DFT results

compound & space group & system & observed & functional & atomic volume [Å³/atom] \\
\hline
W2InGaO8 & Imm2 & - & - & HSE06 hybrid DFT & 11.3 \\
BaPd2Cu3 & P6/mmm & - & - & HSE06 hybrid DFT & 18.1 \\
NiSi2 & Pnnm & - & NiSi2 (Fm-3m): volume = 13.17 Å³/atom (diffraction) & TM & 13.1 \\
CsRbSn2O3 & C2 & - & - & r2SCAN meta-GGA & 24.8 \\
AlCl3 & R-3c & - & AlCl3 (C2/m): volume = 22.09 Å³/atom (diffraction) & PET-OMat-S (machine-learned potential) & 21.1 \\
Zr4PtGe & I422 & - & - & r2SCAN meta-GGA & 20.2 \\
CuGeF6 & P-1 & - & - & DFT (PBEsol) & 12.0 \\
ZrS3 & P21/m & - & - & r2SCAN+D3(BJ) & 20.8 \\
NiPd2Sn & P4/mmm & - & - & PET-OMAD-S (machine-learned potential) & 14.7 \\
CoNiCuSn2 & P3m1 & (11-20) plane strained biaxially by +2% & - & r2SCAN+rVV10 & 15.7 \\
Hf3Co2In3 & P-62m & - & - & HSE06 hybrid DFT & 18.3 \\
PdPt2As2 & R-3m & - & - & DFT (PBEsol) & 17.1 \\
ordered Si0.625Ge0.375 & Cm & - & - & Tersoff (force field) & 21.0 \\
Zr3InN & Pm-3m & - & - & r2SCAN+rVV10 & 18.2 \\
NiCu3In2 & P-3m1 & - & - & PET-OMat-S (machine-learned potential) & 14.8 \\
Sr3Al2As4 & C2/c & - & - & r2SCAN meta-GGA & 27.0 \\